At the DFT-LDA level, Sr2SnCl8 in C2/m shows a calculated Eg (direct) of 1.878 eV.

At the GGA-PBEsol level, BaPtTeS6 in P312 (remark: without LO-TO splitting) shows a highest optical phonon frequency at Γ of 373 cm⁻¹.

According to r²SCAN, Pt2NiAgCo8 in P2/m has a magnetization M of 1.40 Bohr magnetons per atom.

At the DFT-LDA level, BeCu2GeS4 in I-4 (remark: doubtful) shows a me* of 0.20 m_0.

At the BEEF-vdW level, TiMnCoSn in F-43m shows a DOS near EF (about ±0.2 eV) of 0.269 states/eV per atom, an avg. Fermi velocity vF of 1.445 10⁵ m/s, an arithmetic mean of the Voigt and Reuss shear moduli of 99.01 GPa, an E_VRH of 249.8 GPa, a C11 of 299.9 GPa and a C12 of 111.7 GPa.

At the r²SCAN level, LuScCu2O2Se2 in P4mm shows a median optical transition energy E_med of 5.532 eV.

At the r²SCAN level, MnCoZn2 in I4/mmm (external pressure of 6 GPa) shows a magnetization M of 1.23 Bohr magnetons per atom.

At the HSE06+D3(BJ) level, SbO2IF8 in P21/c (at 2 GPa) (remark: without LO-TO splitting) shows a highest optical phonon frequency at Γ of 888 cm⁻¹.

At the DFT-LDA level, ordered HfS1.5Te0.5 in P3m1 shows a DOS near EF (about ±0.2 eV) of 0.254 states/eV per atom.

At the M06-SX level, K3RbPbP2 in R3m shows a calculated electronic band gap of 0.00 eV.

At the DFT-LDA level, C26H12F2N2O4 in P21/c shows a calculated electronic band gap of 1.56 eV.

At the HSE level, ZrAuGa in P63/mmc shows a formation enthalpy of -0.64 eV/atom.

According to PET-OMat-S (machine-learned potential), Co2Pd3Fe4 in C2/m has a lowest zone-center optical phonon frequency (negative if imaginary) of 87.74 cm⁻¹.

At the HSE level, BeZn4Se5 in I-4 (on the lattice of BeCd4Se5) shows a mean nearest-neighbour (NN) spacing of 2.497 angstrom and an average of the 4 shortest interatomic distances from the Zn site of 2.612 angstrom.

According to HSE12s, ordered Cd0.5Zn0.5 in Pm-3m has a V/N of 19.2 Å³/atom.

According to rev-vdW-DF2, TiSe2 (titanium diselenide) in P63mc (biaxially strained by +1.6% in the (0001) plane) has a V/N of 22.3 Å³/atom. When unstrained TiSe2 (P-3m1) is measured, the volume is 21.60 Å³/atom (diffraction).

According to PET-OMat-S (machine-learned potential), Ti5Ru3 in P4/mmm has a formation enthalpy of -0.58 eV/atom.

According to HSE, Ba2SrFeS6 in I4/m has a calculated electronic band gap of 0.00 eV.

At the GGA-PBEsol level, In2TaNbO8 in P2 shows a shortest Ta nearest-neighbour distance of 1.903 angstrom and a maximum first-shell bond length around tantalum of 2.118 angstrom.

At the GGA-PBEsol level, Pb4MgS2Se3 in R-3m (remark: without LO-TO splitting) shows a highest optical phonon frequency at Γ of 248 cm⁻¹.

At the HSE03 level, Ca2ScAgS4 in P2/m shows a calculated Eg (direct) of 1.928 eV.

According to HSE, ScBN2 in R3m has a calculated electronic band gap of 3.69 eV.

At the r²SCAN level, Y2GaAlN4 in C2/m shows a V/N of 11.7 Å³/atom.

According to WC, VPt3 in Pm-3m (biaxially strained by +3% in the (001) plane) has a DOS near EF (about ±0.2 eV) of 1.106 states/eV per atom, a spin polarization near the Fermi level of 74.24 % and a maximum site-projected spin moment of 1.360 μ_B. When unstrained VPt3 (phase not stated) is measured, the ordered moment is 1 μB (for V, 1.7 K, atomically ordered).

At the DFT-LDA level, CaMnPH in P63mc (remark: not the ground state) shows a magnetization M of 0.00 Bohr magnetons per atom.

According to GGA-PBEsol, RhAg7 in Fm-3m has a formation enthalpy of 0.09 eV/atom.

According to rev-vdW-DF2, WSSe in P3m1 (biaxially strained by +1.5% in the (0001) plane) has a me* of 0.43 m_0.

At the r²SCAN-L level, SrY2S3 in P-3m1 (ordered, space group P-3m1, 17% unlike pairs) shows a DOS near EF (about ±0.4 eV) of 0.345 states/eV per atom.

According to WC, Mg2GdLi in I4/mmm has a magnetization M of 0.00 Bohr magnetons per atom.

According to TM, FeIr8 in I4/mmm has a DOS near EF (about ±0.2 eV) of 0.958 states/eV per atom, a spin polarization near the Fermi level of 10.80 % and a maximum site-projected spin moment of 2.521 μ_B.

At the rev-vdW-DF2 level, C2H3AgClN in P21/m shows a me* of 1.75 m_0.

According to HSE, Sr2Ga2Bi in Cmmm has a DOS near EF (about ±0.2 eV) of 0.435 states/eV per atom.